B2PSb (R3m) (+3% biaxial strain in the (0001) plane) was studied in LAK (remark: without LO-TO splitting), where its highest-frequency Γ mode without LO–TO splitting equals 746 cm⁻¹.
Within GGA-PBEsol, antifluorite Li2S (Fm-3m) (remark: without LO-TO splitting) is found to have a highest-frequency Γ mode without LO–TO splitting of 386 cm⁻¹. Measurements on it find a highest zone-centre phonon of 373 cm⁻¹ (powder, Raman spectroscopy).
D022 NbAl3 (I4/mmm) was studied in GGA-PBEsol (remark: without LO-TO splitting), where its highest-frequency Γ mode without LO–TO splitting equals 361 cm⁻¹.
Within PET-OMat-S (machine-learned potential), θ-TaN (+0.75% uniaxial strain along [1-100]) (remark: without LO-TO splitting) is found to have a highest-frequency Γ mode without LO–TO splitting of 527 cm⁻¹.
HgMgS2 (P-4m2) was studied in r²SCAN (remark: without LO-TO splitting), where its highest-frequency Γ mode without LO–TO splitting equals 349 cm⁻¹.
B2 PdCu (Pm-3m) (-2.4% biaxial strain in the (001) plane) was studied in SevenNet-0 (machine-learned potential) (remark: without LO-TO splitting), where its highest-frequency Γ mode without LO–TO splitting equals 198 cm⁻¹.
Within LDA, sphalerite ZnTe (remark: without LO-TO splitting) is found to have a highest-frequency Γ mode without LO–TO splitting of 194 cm⁻¹. In experiments on it, the highest zone-centre phonon is 176.8 cm⁻¹ (inelastic neutron scattering at room temperature).
Within r²SCAN, AlB2-type TaB2 (P6/mmm) (-3% biaxial strain in the (11-20) plane, other dimensions held) (remark: without LO-TO splitting) is found to have a highest-frequency Γ mode without LO–TO splitting of 911 cm⁻¹.
Within GGA-PBE, B1 BaO (remark: without LO-TO splitting) is found to have a highest-frequency Γ mode without LO–TO splitting of 87 cm⁻¹. In the lab, it shows a highest zone-centre phonon of 146 cm⁻¹ (infrared TO mode).
Within GFN1-xTB (tight binding), B3 BeSe (remark: without LO-TO splitting) is found to have a highest-frequency Γ mode without LO–TO splitting of 553 cm⁻¹. In experiments on BeSe (F-43m), the highest zone-centre phonon is 501 cm⁻¹ (film, Raman scattering).
Within PET-OMAD-S (machine-learned potential), tetragonal BaO2 (remark: without LO-TO splitting) is found to have a highest-frequency Γ mode without LO–TO splitting of 885 cm⁻¹. When it is measured, the highest zone-centre phonon is 843 cm⁻¹ (powder, Raman).
rock-salt KF was studied in GGA-PBE (remark: without LO-TO splitting), where its highest-frequency Γ mode without LO–TO splitting equals 167 cm⁻¹. Experiment gives it a highest zone-centre phonon of 185.8 cm⁻¹.
Within PET-OMat-S (machine-learned potential), CdAs2O6 (P-31m) (at 3 GPa) (remark: without LO-TO splitting) is found to have a highest-frequency Γ mode without LO–TO splitting of 719 cm⁻¹.
A15 V3Si (Pm-3n) was studied in PET-OMAD-S (machine-learned potential) (remark: without LO-TO splitting), where its highest-frequency Γ mode without LO–TO splitting equals 353 cm⁻¹.
TiHfCN (P4/mmm) was studied in LDA (remark: without LO-TO splitting), where its highest-frequency Γ mode without LO–TO splitting equals 666 cm⁻¹.
Within GGA-PBEsol, PbMg3Se4 (P-43m) (remark: without LO-TO splitting) is found to have a highest-frequency Γ mode without LO–TO splitting of 272 cm⁻¹.